Calculated properties

We ran revPBE on PbSiC2 [P3m1] and found that its theoretical energy gap is 0.78 eV.

When Nb7V [P2/m] (uniaxial ε_[010] = +2.4%, ε⊥ = 0) is calculated with DFT (PBEsol), the theoretical energy gap is 0.00 eV.

We ran GFN1-xTB (tight binding) on SnSi5C6 [P3m1] (+4.5% uniaxial strain along [0001]) and found that its theoretical energy gap is 1.67 eV.

When RbK5Cl6 [C2/m] (+0.75% biaxial strain in the (100) plane) is calculated with PBE+D3, the theoretical energy gap is 4.91 eV.

When SnGe2O6 [C222] (external pressure of 5 GPa) is calculated with mBJ, the theoretical energy gap is 4.92 eV.

When CdVBiO6 [P-1] is calculated with PBEsol0, the theoretical energy gap is 2.88 eV.

When a free-standing 2D crystal of Al5Ga3Te4Se4 (both in-plane lattice constants changed by +1.6%) is calculated with DFT (PBE), the theoretical energy gap is 1.41 eV.

When HfPtTe4 [P2/m] is calculated with HSEsol, the theoretical energy gap is 0.00 eV.

We ran PBE+D4 on BaAlBO3F2 [P-62c] and found that its theoretical energy gap is 6.52 eV. In the lab, it shows an optical gap of 7.52 eV (UV absorption edge).

We ran GLLB-SC on Mg2TiGeO6 [R3] (-3% isotropic strain within the (0001) plane) and found that its theoretical energy gap is 5.98 eV.

When Au3Al2GaSe6 [Cm] is calculated with DFT (PBE), the theoretical energy gap is 0.00 eV.

When KLaAu4O8 [I-4] (lattice fixed to that of RbLaAu4O8) is calculated with HSE06@PBE, the theoretical energy gap is 3.20 eV.

We ran RPBE on TaN [P-62m] (uniaxial ε_[0001] = +1.6%, ε⊥ = 0) and found that its theoretical energy gap is 0.00 eV. Experimentally, unstrained TaN (ε, hexagonal, P-62m) has a band gap of 0 eV (a metal, no gap).

We ran DFT (PBEsol) on ZrSiO4 [F-43m] and found that its theoretical energy gap is 5.02 eV. Experimentally, ZrSiO4 (I41/amd) has a band gap of 7.1 eV (estimate from synchrotron-excited luminescence spectra).

We ran AM05 on BaSrCuO3 [Imm2] (-2% isotropic strain within the (001) plane) and found that its theoretical energy gap is 0.00 eV.

When Na3HF2 [C2/m] (uniaxial ε_[100] = +1.6%, ε⊥ = 0) is calculated with DFT (PBE), the theoretical energy gap is 4.18 eV.

When wurtzite MgTe [P63mc] (at 1 GPa) is calculated with HSE06@PBE, the theoretical energy gap is 3.42 eV. Experimentally, MgTe (β, wurtzite, P63mc) at ambient pressure has a band gap of 3.49 eV (direct).

When HfSiO4 [Cmmm] (+1.2% isotropic strain within the (001) plane) is calculated with GW (G0W0 from PBE), the theoretical energy gap is 3.59 eV. In experiments on unstrained HfSiO4 (amorphous), the band gap is 6.0 eV.

When Sr6CN2Se [P4/mmm] (on the lattice of Sr6CN2Te) is calculated with HSE06 hybrid DFT, the theoretical energy gap is 0.39 eV.

We ran HSE06 hybrid DFT on LaCo2BiO6 [R32] (lattice fixed to that of LaTi2BiO6) and found that its theoretical energy gap is 0.00 eV.

When a free-standing 2D crystal of HfS2 (+2% uniaxial strain along the shortest lattice vector) is calculated with DFT (PBE), the theoretical energy gap is 1.36 eV.

When In3GaO6 [R3] is calculated with PBE0@PBE, the theoretical energy gap is 3.63 eV.

We ran DFT-LDA on VNbSe2S2 [P3m1] and found that its theoretical energy gap is 0.00 eV.

We ran r2SCAN meta-GGA on wüstite (FeO) (sheared by +3.38% between the [110] and [001] axes) and found that its theoretical energy gap is 0.00 eV.

We ran RPBE on LiAg7 [Fm-3m] (-0.8% uniaxial strain along [110]) and found that its theoretical energy gap is 0.00 eV.

We ran PBE0 on wurtzite CuCl [P6_3mc] and found that its theoretical energy gap is 2.50 eV. In experiments on CuCl (F-43m), the band gap is 3.31 eV.

We ran GFN1-xTB (tight binding) on rutile TiO2 [P42/mnm] (+1.5% shear strain between [100] and [001]) and found that its theoretical energy gap is 1.49 eV. As measured, unstrained TiO2 (rutile, P42/mnm) has a band gap of 3.02 eV (indirect).

We ran GW (G0W0 from PBE) on hexagonal Na3Sb [P63/mmc] and found that its theoretical energy gap is 1.02 eV. In the lab, Na3Sb (P63/mmc) shows a band gap of 1.1 eV (α).

We ran HSE06@PBE on BaCaZr2O6 [P4/mmm] and found that its theoretical energy gap is 5.09 eV.

When CuNi3Zn4 [I4/mmm] (+0.8% isotropic strain within the (001) plane) is calculated with r2SCAN meta-GGA, the theoretical energy gap is 0.00 eV.

We ran r2SCAN+rVV10 on Sr2MnO4 [I4/mmm] and found that its theoretical energy gap is 0.99 eV.

When SrZrO3 [R3m] is calculated with HSE06 hybrid DFT, the theoretical energy gap is 4.95 eV.